Simulation summary

According to r2SCAN, LuZr3 in P4/mmm has a lowest q = 0 optical phonon frequency ν_opt (minus sign if imaginary) of 59.28 cm⁻¹.
At the HSE06 level, Ca3FeNb2O9 in P-3m1 shows a largest atomic spin magnetic moment of 3.723 μ_B.
According to HSE06, CMo2 in P-3m1 has a V/N of 12 Å³ per atom.
According to LDA, CaPS3 in R-3 has a V/N of 22 Å³ per atom.
At the LDA level, AlInN2 in Pmn21 shows a V/N of 12 Å³ per atom.
At the MACE-MPA-0 (machine-learned potential) level, Mg6In2O in P4/mmm (remark: without LO-TO splitting) shows a highest Γ-point phonon frequency of 245 cm⁻¹.
At the r²SCAN+D3(BJ) level, thallium oxychloride in Pmmn shows a crystal density of 6.737 g/cm^3, a ⟨dNN⟩ of 2.347 Å, a lattice parameter along the a axis of 3.691 Å, a lattice constant b of 4.212 Å, a unit cell dimension c of 8.112 Å and an avg. NN distance at the Tl site (4 neighbors) of 2.280 Å.
According to rigid-ion Morse (force field), ZnSc2O4 in Fd-3m has a longitudinal acoustic velocity (polycrystalline average) of 7.820 km s⁻¹, a transverse elastic wave velocity in the polycrystal of 4.154 km s⁻¹ and a ΘD (elastic) of 606.3 K.
According to GLLB-SC, Ca2SeF2 in I4/mmm has a reciprocal of the direction-averaged inverse hole effective mass of 0.746 mₑ.
At the AM05 level, L12 Ag3In (+1% uniaxial strain along [111], other dimensions held) shows a density of states within about 0.2 eV of the Fermi energy of 0.298 states/eV per atom and an average vF of 12.15 10⁵ m/s.
At the r2SCAN level, orthorhombic tungsten phosphide shows a density of states within about 0.2 eV of the Fermi energy of 0.366 states/eV per atom.
According to HSE12, MgCdVO4 in Cm (remark: doubtful: the cell and its end members may not have kept one structure) has an energy of mixing ΔE_mix (reference states: Mg2VO4 and Cd2VO4, both in space group C2/m) of 14.21 meV atom⁻¹.
At the r2SCAN level, ordered Sr0.25Ca0.75S in R-3m shows a V/N of 24 Å³ per atom.
According to PET-MAD-S 1.6 (machine-learned potential), Zr2AlSb3 in P-4m2 has a bulk elastic modulus of 85 GPa.
At the GAM level, Li2LaGaO4 in I-42m (remark: without LO-TO splitting) shows a highest Γ-point phonon frequency of 575 cm⁻¹.
As measured, BaSe3 (P-421m) has a smallest direct gap of 1.7 eV (powder, optical absorption edge). According to HISS, barium triselenide in P-421m has a calculated smallest direct gap of 2.410 eV.
At the PET-MAD-S 1.6 (machine-learned potential) level, Pb2SnS2Se in I4/mmm shows a lowest q = 0 optical phonon frequency ν_opt (minus sign if imaginary) of -33.39 cm⁻¹.
As measured, unstrained LiNbO3 (R-3) has a highest zone-centre phonon of 738 cm⁻¹ (powder, Raman scattering). At the r2SCAN level, ferroelectric LN in R3c (+1% biaxial strain in the (0001) plane) (remark: without LO-TO splitting) shows a highest Γ-point phonon frequency of 885 cm⁻¹.
According to PET-MAD-S 1.6+D3(BJ) (machine-learned potential), LiGeP in P3m1 (remark: without LO-TO splitting) has a highest Γ-point phonon frequency of 374 cm⁻¹.
At the r2SCAN level, MnGa4 in Im-3m shows a V/N of 17 Å³ per atom.
As measured, CeO2 (Fm-3m) has an electronic permittivity of 5.31 (fluorite) and a refractive index of 2.18 (at 550 nm). According to LDA+U, ceria (CeO2) in Fm-3m has a lowest q = 0 optical phonon frequency ν_opt (minus sign if imaginary) of 308.9 cm⁻¹, an ε∞ (isotropic average) of 6.583, a static refractive index n(0) averaged over directions of 2.566 and a birefringence Δn (ne − no) of 0.000.
At the SevenNet-l3i5 (machine-learned potential) level, Ti5In in P-62m (-1% biaxial strain in the (0001) plane) (remark: without LO-TO splitting) shows a highest Γ-point phonon frequency of 191 cm⁻¹.
According to OFR2, ordered Sn0.125Ge0.25Si0.625 in Pmm2 (-2.4% biaxial strain in the (100) plane) has a calculated band gap of 0.0 eV.
According to rigid-ion Morse (force field), magnesium metasilicate ilmenite (+2.25% shear strain between [11-20] and [0001]) has a strain energy per atom of 0.956 meV atom⁻¹ and a shear stress of 1.476 GPa.